W2MoSiC4 (P3m1), P3m1 order with 30% unlike pairs
functional: LDA
remark: doubtful: it includes the strain energy of another functional's geometry
energy relative to the P3m1 order with 20% unlike pairs: -0.012 meV/atom

Co₃Ag₃Sn₂ (P4̄m2)
functional: PBEsol
formation energy: 0.2 eV/atom

laitakarite (Bi4Se3) (R-3m), +1% biaxial strain in the (10-10) plane
functional: HSE06+D3(BJ)
energy relative to the unstrained cell: 1.279 meV/atom
mean in-plane stress, positive in tension: 0.719 GPa

Ga₄AlAsN₆ (R3)
functional: RPA@r²SCAN
formation energy: -0.4 eV/atom

SnGe2O6 (P-31m)
functional: MACE-MPA-0 (machine-learned potential)
formation energy: -1.8 eV/atom

carbon disulfide (Cmce)
functional: HSE06+D3
density: 1.428 g/cm³
mean distance to the nearest neighbour: 1.542 Å
lattice constant a: 6.642 Å
lattice constant b: 5.571 Å
lattice constant c: 9.572 Å
mean distance from the S site to its first shell of neighbours: 1.542 Å
lab value: density 1.554 g/cm³, a = 6.344, b = 5.524, c = 8.997 Å (single crystal, 143 K, single-crystal X-ray diffraction, on the paper's own axes)

TiCo₃B₂ (P6/mmm)
functional: PBEsol
density of states within about 0.2 eV of the Fermi level: 0.603 states/eV per atom
spin polarisation near the Fermi level: 4.69 %
shear modulus (Hill average): 146.2 GPa
Young's modulus (Hill average): 371.3 GPa
elastic constant C11: 452.4 GPa
elastic constant C12: 123.2 GPa

AuCrS₂ (P2/c)
functional: HSE06
remark: not the ground state
formation energy: -0.7 eV/atom

BaIrSiO₆ (P312), +4.5% shear strain between [0001] and [11-20]
functional: PBEsol
remark: doubtful
energy relative to the unstrained cell: 2.851 meV/atom
shear stress: 1.461 GPa

YAu₂Ga₂ (P4/nmm)
functional: PBEsol
volume: 19 Å³/atom

SrGaSiH (P3m1), -2.4% biaxial strain in the (10-10) plane
functional: r2SCAN
volume: 18 Å³/atom
lab value: unstrained SrGaSiH (P3m1): volume 19.00 Å³/atom (diffraction)

Ni₆ZnPb (P6̄m2)
functional: v2-sregTM
magnetic moment: 0.2 μB/atom

In₆AlGaAs₈ (Amm2)
functional: r2SCAN
formation energy: -0.4 eV/atom

CsCl-type RhIn, -1.5% biaxial strain in the (001) plane
functional: SG4
volume: 16 Å³/atom
lab value: unstrained RhIn (Pm-3m): volume 16.32 Å³/atom (diffraction)

InAu₂Sb (Pm)
functional: TM
density of states within about 0.4 eV of the Fermi level: 0.408 states/eV per atom

Zr₃Ni₃Al₂Ga (Amm2)
functional: PBEsol
density of states within about 0.2 eV of the Fermi level: 0.510 states/eV per atom

CO2 (P42/mnm)
functional: HSE12
remark: doubtful
hole mass (harmonic mean over directions): 2.933 m_e

cubic BaZrO3 (Pm-3m)
functional: TM
formation energy: -3.4 eV/atom
lab value: formation enthalpy -1779.5 kJ/mol (298 K)

KBiZr₂O₆ (R3)
functional: HSE06+BSE
median energy of the optical transitions: 6.831 eV

MoCo₇ (Pmmm)
functional: PBEsol
density of states within about 0.2 eV of the Fermi level: 1.295 states/eV per atom
spin polarisation near the Fermi level: -39.77 %
largest spin moment on one atom: 1.605 μB

ZrTiSnS₆ (R3)
functional: r²SCAN+D3(BJ)
electron effective mass: 0.77 m_e

Pt₈Sn (I4/mmm)
functional: SG4
volume: 15 Å³/atom

Ba₃Mo₂O₉ (R3̄m)
functional: vdW-DF-cx
volume: 14 Å³/atom

LaWO4 (I41/a)
functional: r2SCAN
density: 7.483 g/cm³
mean distance to the nearest neighbour: 1.956 Å
lattice constant a: 5.449 Å
lattice constant c: 11.56 Å
mean distance from the La site to its 8 nearest neighbours: 2.514 Å

C₆H₃Cl₃ (C2/c), -2.4% biaxial strain in the (001) plane, other dimensions held
functional: HSE06+D3
theoretical band gap: 4.8 eV

GeSb₂Se₂Te₂ (R3̄m), at 2 GPa
functional: PBEsol
density of states within about 0.2 eV of the Fermi level: 0.432 states/eV per atom

ordered AlP₀.₆₂₅As₀.₃₇₅ (Amm2)
functional: PBEsol
lowest optical phonon at the zone centre (negative if imaginary): 76.84 cm⁻¹
mean electronic relative permittivity: 8.742
long-wavelength refractive index (mean over directions): 2.957

C₆H₁₄N₂ (P2₁/c), +0.75% biaxial strain in the (001) plane
functional: PET-MAD-S 1.6+D3(BJ) (machine-learned potential)
volume: 8 Å³/atom
lab value: unstrained C6H14N2 (P21/c): volume 8.56 Å³/atom (170 K, diffraction)

NbPt (P4/nmm), on the lattice of NbCu
functional: LDA
density of states within about 0.2 eV of the Fermi level: 0.629 states/eV per atom

MgAu₂In (Fm3̄m)
functional: PET-OMat-S (machine-learned potential)
bulk modulus: 82 GPa

SnAu (R3̄m)
functional: HSE06
remark: doubtful: it relaxed to a cell whose proportions differ from the given one's by over 8%
density of states within about 0.2 eV of the Fermi level: 0.352 states/eV per atom
mean Fermi velocity: 14.75 10⁵ m/s
energy relative to the P63/mmc structure: 70.25 meV/atom

Zr₂MnIr₂CuAl₂ (P4̄m2)
functional: r²SCAN-L
theoretical band gap: 0.0 eV